Simulation summary

[LDA] Ni4N (P-43m), -1% biaxial strain in the (001) plane: DOS near EF (about ±0.2 eV) = 0.861 states/eV per atom, E_strained − E_unstrained = 0.164 meV/atom, mean in-plane stress σ∥ (positive = tensile) = -0.366 GPa
[GGA-PBE] B1 ZrN: DOS near EF (about ±0.2 eV) = 0.342 states/eV per atom, mean Fermi velocity ⟨vF⟩ = 9.990 10⁵ m/s, arithmetic mean of the Voigt and Reuss shear moduli = 147.1 GPa, modulus of elasticity (Hill average) = 369.0 GPa, elastic stiffness constant C11 = 524.7 GPa, elastic stiffness constant C12 = 112.3 GPa; vs experimental value: shear modulus = 157 GPa (cubic rocksalt), Young's modulus = 510 GPa (fcc), C11 = 471 GPa (295 K, neutron scattering), C12 = 88 GPa (rock salt)
[WC] PdAuSn2 (P-3m1), -0.75% uniaxial strain along [0001]: DOS near EF (about ±0.2 eV) = 0.399 states/eV per atom, mean Fermi velocity ⟨vF⟩ = 8.680 10⁵ m/s
[GGA-PBE] A15 Cr3Ge: DOS near EF (about ±0.2 eV) = 0.742 states/eV per atom
[r²SCAN] GeSi4C4Sn (P3m1), +2% biaxial strain in the (10-10) plane: DOS near EF (about ±0.2 eV) = 0.111 states/eV per atom, mean in-plane stress σ∥ (positive = tensile) = 6.744 GPa
[GGA-PBE] WNbS2Te2, ultrathin sheet: DOS near EF (about ±0.2 eV) = 0.616 states/eV per atom
[WC] PdPt3 (R-3m): DOS near EF (about ±0.2 eV) = 1.801 states/eV per atom, mean Fermi velocity ⟨vF⟩ = 3.677 10⁵ m/s
[WC] TaNbV (Imma): DOS near EF (about ±0.2 eV) = 0.986 states/eV per atom
[r²SCAN] CrTiCN (R3m): DOS near EF (about ±0.2 eV) = 0.360 states/eV per atom, mean Fermi velocity ⟨vF⟩ = 3.880 10⁵ m/s, spin polarization P close to the Fermi level = 46.20 %, maximum site-projected spin moment = 2.544 Bohr magnetons
[GGA-PBEsol] Na2MnCoAs2 (P-4m2), -0.8% biaxial strain in the (110) plane (remark: doubtful): DOS near EF (about ±0.2 eV) = 0.664 states/eV per atom, spin polarization P close to the Fermi level = -9.06 %, maximum site-projected spin moment = 2.287 Bohr magnetons, E_strained − E_unstrained = 0.821 meV/atom, mean in-plane stress σ∥ (positive = tensile) = -0.881 GPa
[r²SCAN] NiAl7 (C2/m) (remark: doubtful: the k-mesh, or the interpolation on it, may be too coarse): DOS near EF (about ±0.2 eV) = 0.386 states/eV per atom
[SCAN] CdIn2SnO6 (P-6m2): DOS near EF (about ±0.2 eV) = 0.089 states/eV per atom
[GGA-PBE] NaLiMn2S4 (Pmm2), +0.5% biaxial strain in the (001) plane (remark: not the ground state): DOS near EF (about ±0.2 eV) = 0.432 states/eV per atom, maximum site-projected spin moment = 3.758 Bohr magnetons, E_strained − E_unstrained = 0.060 meV/atom, mean in-plane stress σ∥ (positive = tensile) = 0.408 GPa
[r²SCAN] NiTeSe (P3m1), +1% uniaxial strain along [0001]: DOS near EF (about ±0.2 eV) = 0.435 states/eV per atom, mean Fermi velocity ⟨vF⟩ = 5.537 10⁵ m/s
[GGA-PBEsol] HfWSe4, sheet: DOS near EF (about ±0.2 eV) = 0.539 states/eV per atom
[LDA] Au2O2Se (I4/mmm) (remark: doubtful): DOS near EF (about ±0.2 eV) = 0.787 states/eV per atom
[LDA] PtPdGe2 (P21/m), +3% uniaxial strain along [010]: DOS near EF (about ±0.2 eV) = 0.263 states/eV per atom
[GGA-PBEsol] HfAu2 (I4/mmm): DOS near EF (about ±0.2 eV) = 0.479 states/eV per atom, mean Fermi velocity ⟨vF⟩ = 3.026 10⁵ m/s
[rVV10] Cu3PS4 (Pm): DOS near EF (about ±0.2 eV) = 0.401 states/eV per atom
[GGA-PBEsol] RuIr (P4/mmm): DOS near EF (about ±0.2 eV) = 0.892 states/eV per atom, mean Fermi velocity ⟨vF⟩ = 7.045 10⁵ m/s
[SCAN] ZrPt2Se6 (P-3m1): DOS near EF (about ±0.2 eV) = 0.127 states/eV per atom
[GGA-PBE] Hf2MoN3 (P-3m1), +2.4% biaxial strain in the (0001) plane: DOS near EF (about ±0.2 eV) = 0.514 states/eV per atom, mean in-plane stress σ∥ (positive = tensile) = 6.935 GPa
[PW91] VCr3B3C (Amm2): DOS near EF (about ±0.2 eV) = 0.658 states/eV per atom
[GGA-PBE] CoCu (Pm-3m): DOS near EF (about ±0.2 eV) = 0.929 states/eV per atom, mean Fermi velocity ⟨vF⟩ = 3.036 10⁵ m/s, spin polarization P close to the Fermi level = -67.94 %, maximum site-projected spin moment = 1.502 Bohr magnetons, energy relative to the P2/m phase = 134.1 meV/atom
[GGA-PBEsol] Sr2Zr2P3Cl3 (Amm2), at 1 GPa (remark: doubtful): DOS near EF (about ±0.2 eV) = 0.107 states/eV per atom
[GGA-PBEsol] TaOsAgZn (P4mm), at 8 GPa: DOS near EF (about ±0.2 eV) = 0.512 states/eV per atom, mean Fermi velocity ⟨vF⟩ = 3.952 10⁵ m/s
[revPBE] HfAl (P-6m2): DOS near EF (about ±0.2 eV) = 1.117 states/eV per atom, mean Fermi velocity ⟨vF⟩ = 3.659 10⁵ m/s
[GGA-PBE] B2 NiAl: DOS near EF (about ±0.2 eV) = 0.423 states/eV per atom, arithmetic mean of the Voigt and Reuss shear moduli = 72.05 GPa, modulus of elasticity (Hill average) = 187.9 GPa, elastic stiffness constant C11 = 205.5 GPa, elastic stiffness constant C12 = 136.8 GPa, elastic stiffness constant C44 = 117.7 GPa; vs experimental value: shear modulus = 71.5 GPa (B2, 298 K), Young's modulus = 183.1 GPa (ultrasonic pulse-echo), C11 = 211.5 GPa (single crystal), C12 = 143.2 GPa (single crystal), C44 = 112.1 GPa (B2)
[PBE+D3(BJ)] TiNbS3Se (P3m1): DOS near EF (about ±0.2 eV) = 0.446 states/eV per atom
[GGA-PBEsol] TaWGe2 (P4/mmm): DOS near EF (about ±0.2 eV) = 0.759 states/eV per atom, mean Fermi velocity ⟨vF⟩ = 4.908 10⁵ m/s
[r²SCAN] MnFeCoGe (F-43m): DOS near EF (about ±0.2 eV) = 0.524 states/eV per atom, mean Fermi velocity ⟨vF⟩ = 1.835 10⁵ m/s, spin polarization P close to the Fermi level = 82.75 %, maximum site-projected spin moment = 3.018 Bohr magnetons
[PW91] GaYN2 (P4/mmm) (remark: doubtful: the average over energy may be far from the value at the Fermi level itself, and can even change the other way): DOS near EF (about ±0.2 eV) = 0.143 states/eV per atom